RaPo3 (P4/mbm), (100) facet, 12.3 Å film; HSE; electron affinity (EA) 3.87 eV
bismuth selenoiodide (Pnma), (010) facet, 4.2 Å film; r²SCAN; electron affinity (EA) 3.96 eV [experiment: BiSeI (Pnma): electron affinity 4.1 eV (film, UPS ionisation energy minus the measured optical gap)]
Pt2SSe3, two-dimensional (2D) nanosheet; HSE (remark: doubtful); electron affinity (EA) 4.37 eV
SiC, P substituting for Si in a sheet, 4.17% P; WC; electron affinity (EA) 2.85 eV
Rb2ZrCl4Br2 (C2/m), (010) facet, 14.5 Å film; GGA-PBEsol; electron affinity (EA) 3.76 eV
Ag2TeCl6 (R-3), sheet, 1 layer; r2SCAN+D3(BJ) (remark: doubtful); electron affinity (EA) 4.27 eV
lithium oxide (Fm-3m), (110) facet, 4.9 Å film; vdW-DF3-opt1; electron affinity (EA) 1.94 eV
BaCa2P2 (P-3m1), (10-11) facet, 7.2 Å film; optB88-vdW; electron affinity (EA) 1.83 eV
BaCdOS (P6_3mc), (11-20) facet, 10.4 Å film; r2SCAN+D3(BJ); electron affinity (EA) 2.26 eV
InGa4As5 (Cm), (010) facet, 4.1 Å film; HSE12s; electron affinity (EA) 3.47 eV
MgCdZnSe3 (Imm2), (010) facet, 4.2 Å film; PBEsol+D3; electron affinity (EA) 3.53 eV
HgAsP, film with its surfaces parallel to the (11-20) planes, about 9 Å thick (on the ordered crystal's own axes), with N for the outermost P; HSE12s; electron affinity (EA) 4.42 eV